| Formula | Symmetry | Case | Theory | Lattice thermal conductivity along c at 300 K by the Boltzmann equation in HSE06 [W/(m K)] | lab value |
|---|---|---|---|---|---|
| PbThMo<sub>10</sub>Re<sub>2</sub>Se<sub>4</sub>S<sub>12</sub> | P-1 | temperature: 300 | HSE06 | 0.97 | - |
| beta-magnesium molybdate | - | temperature: 300 | HSE06 | 2.10 | - |
| InGa<sub>4</sub>N<sub>5</sub> | I-4 | temperature: 300 | HSE06 | 83.08 | InGa4N5 (alloy, P63mc): thermal conductivity 4.7 W/(m K) (film, doped, 125 nm, along c, 295 K, time-domain thermoreflectance) |
| Ba3Lu4O9 | R3 | temperature: 300 | HSE06 | 1.55 | - |
| diphosphorus trisulfide | P2/c | temperature: 300 | HSE06+D3 | 0.84 | - |
| hafnium oxide | Pbcn | temperature: 300, grain: 20 | HSE06 | 16.30 | HfO2 (phase not stated): thermal conductivity 1.73 W/(m K) (ceramic) |
| ThHfZr<sub>4</sub>Ge<sub>2</sub>O<sub>16</sub> | P2 | temperature: 300 | HSE06 | 1.58 | - |
| chalcopyrite MgSiN2 | I-42d | temperature: 300 | HSE06 | 57.79 | MgSiN2 (Pna21): thermal conductivity 23 W/(m K) (ceramic, 300 K) |
| Be<sub>2</sub>PtS<sub>3</sub> | P-4m2 | temperature: 300 | HSE06 | 15.80 | - |
| Cu3Ta7O19 | P-1 | temperature: 300 | HSE06 | 3.99 | - |
| CaCo<sub>2</sub>GeO<sub>6</sub> | C2/m | temperature: 300 | HSE06 | 8.55 | - |
| Cs<sub>2</sub>BiSb | P2<sub>1</sub>2<sub>1</sub>2<sub>1</sub> | temperature: 300 | HSE06 | 0.19 | - |